* indium(III) phosphate (InPO4) in I-4, no. 82: r²SCAN (remark: without LO-TO splitting) highest zone-center phonon frequency 1036 cm-1
* tetragonal rutile vanadium(IV) oxide, uniaxial strain ε = -1% along [110]: PBEsol density of states within about 0.2 eV of the Fermi level 0.496 states/eV per atom, spin polarisation near the Fermi level 84.72 %, largest spin moment on one atom 0.870 μB, energy relative to the unstrained cell 1.439 meV/atom, uniaxial stress, positive in tension -4.876 GPa
* RuAl2 in I4/mmm, no. 139: r²SCAN elastic constant C44 183.6 GPa, Poisson's ratio (Hill average) 0.202, longitudinal speed of sound in a polycrystal 7.662 km/s, transverse speed of sound in a polycrystal 4.681 km/s, elastic Debye temperature 643.0 K; vs lab value: RuAl2 (orthorhombic TiSi2 type, Fddd): Debye temperature = 520 K (ceramic, from elastic constants, ultrasonic pulse echo)
* HfO2 in P42/nmc, -1.5% biaxial strain in the (110) plane: LDA+SOC volume 10.3 Å³/atom; vs lab value: unstrained HfO2 (P21/c): volume = 11.53 Å³/atom (diffraction)
* Mo5IrAl2 in P-4m2, no. 115: r²SCAN density 10.03 g/cm³, mean distance to the nearest neighbour 2.529 Å, lattice constant a 4.906 Å, lattice constant c 4.992 Å, mean distance from the Ir site to its 14 nearest neighbours 2.867 Å
* SrCa2NSb in P4/mmm, no. 123: mBEEF hole mass (harmonic mean over directions) 0.251 m_e
* BeHg4Se5 in I-4, +1% biaxial strain in the (001) plane: PBEsol energy relative to the unstrained cell 0.774 meV/atom, mean in-plane stress, positive in tension 0.473 GPa
* 1T-platinum(IV) sulfide, strained +2.25% in shear between [1-100] and [0001]: LDA (remark: doubtful: it relaxed to a cell whose proportions differ from the given one's by over 8%) lowest optical phonon at the zone centre (negative if imaginary) 295.7 cm⁻¹
* Pb4Cd2S3Se3 in C2/m, no. 12, ε = +2.25% along [010], all other strain components zero: PET-OMat-S (machine-learned potential) energy relative to the unstrained cell 3.510 meV/atom, uniaxial stress, positive in tension 1.844 GPa
* InGa2As2Sb in Cm, no. 8: vdW-DF2 calculated band gap 0.00 eV
* HfPtPd2 in P4/mmm, no. 123: r²SCAN+rVV10 formation energy -1.02 eV/atom
* NbCo2Cu in Fm-3m, -0.75% biaxial strain in the (001) plane: PBEsol lowest optical phonon at the zone centre (negative if imaginary) 206.6 cm⁻¹
* Sr2MnO3 in C2/m, no. 12: PBEsol net magnetic moment 0.53 μB/atom
* FeAsTe in P21/c, no. 14, uniaxial strain ε = -1% along [010]: r²SCAN energy relative to the unstrained cell 1.572 meV/atom, uniaxial stress, positive in tension -2.851 GPa
* Mo2RhNi in I4/mmm, no. 139: HISS+SOC density of states within about 0.2 eV of the Fermi level 0.478 states/eV per atom, mean Fermi velocity 5.601 10⁵ m/s
* Ba4AsP in P4/mmm, no. 123: HSE06 density of states within about 0.2 eV of the Fermi level 0.479 states/eV per atom, shear modulus (Hill average) 13.64 GPa, Young's modulus (Hill average) 35.45 GPa, elastic constant C11 46.96 GPa, elastic constant C12 29.13 GPa, elastic constant C13 12.41 GPa
* Mg2LaAs2 in P-3m1, no. 164: HSE06 (remark: without LO-TO splitting) highest zone-center phonon frequency 275 cm-1
* Al3B2P3As2 in R3m, no. 160: HSE06 formation energy -0.30 eV/atom
* Cu2ZnCl4 in I-42m, no. 121: r²SCAN (remark: without LO-TO splitting) highest zone-center phonon frequency 284 cm-1
* Ba2Ge in Fm-3m, no. 225: PBEsol volume 40.4 Å³/atom; vs lab value: Ba2Ge (Pnma): volume = 38.42 Å³/atom (diffraction)
* ScTi2PtN in I4/mcm, no. 140: PBEsol elastic constant C44 89.96 GPa, Poisson's ratio (Hill average) 0.284, longitudinal speed of sound in a polycrystal 6.228 km/s, transverse speed of sound in a polycrystal 3.423 km/s, elastic Debye temperature 469.8 K
* MgHg2Zn2Se5 in I-4m2, no. 119: PBEsol volume 25.6 Å³/atom
* WCu2Ni in Pmmm, no. 47: PET-OMat-S (machine-learned potential) shear modulus (Hill average) 57.00 GPa, Young's modulus (Hill average) 155.6 GPa, Poisson's ratio (Hill average) 0.365, longitudinal speed of sound in a polycrystal 4.710 km/s, transverse speed of sound in a polycrystal 2.171 km/s, elastic Debye temperature 312.2 K
* La2Ir3Ge in R-3m, no. 166: PET-OMat-S (machine-learned potential) (remark: without LO-TO splitting) highest zone-center phonon frequency 216 cm-1
* Pb2CdSnSe4 in R3m, -1.6% uniaxial strain along [0001]: r²SCAN (remark: without LO-TO splitting) highest zone-center phonon frequency 159 cm-1
* SrCd3In6O12Te in R3m, no. 160: PBEsol volume 20.6 Å³/atom
* Pt8SnGe in C2/m: HSE03 volume 16.9 Å³/atom
* Cs2LiInF6 in P-3m1, no. 164, strained +0.75% in shear between [11-20] and [0001]: PET-OMAD-S (machine-learned potential) (remark: without LO-TO splitting) highest zone-center phonon frequency 503 cm-1
* BaPtZnAl2 in I4mm, no. 107: PBEsol density of states within about 0.2 eV of the Fermi level 0.668 states/eV per atom, shear modulus (Hill average) 23.03 GPa, Young's modulus (Hill average) 62.02 GPa, elastic constant C11 99.49 GPa, elastic constant C12 43.92 GPa, elastic constant C13 56.19 GPa
* NbCuIn2 in P4/mmm, no. 123: MACE-MPA-0 (machine-learned potential) volume 18.1 Å³/atom
* TiPd3Zn2 in P4/mmm: r²SCAN+D3(BJ) volume 14.1 Å³/atom
* CuGaAl in F-43m, no. 216: r²SCAN density of states within about 0.2 eV of the Fermi level 0.256 states/eV per atom, mean Fermi velocity 12.47 10⁵ m/s, Drude plasma energy (mean over directions) 8.408 eV, resistivity times mean free path, ρλ (mean over directions) 9.211 10⁻¹⁶ Ω m²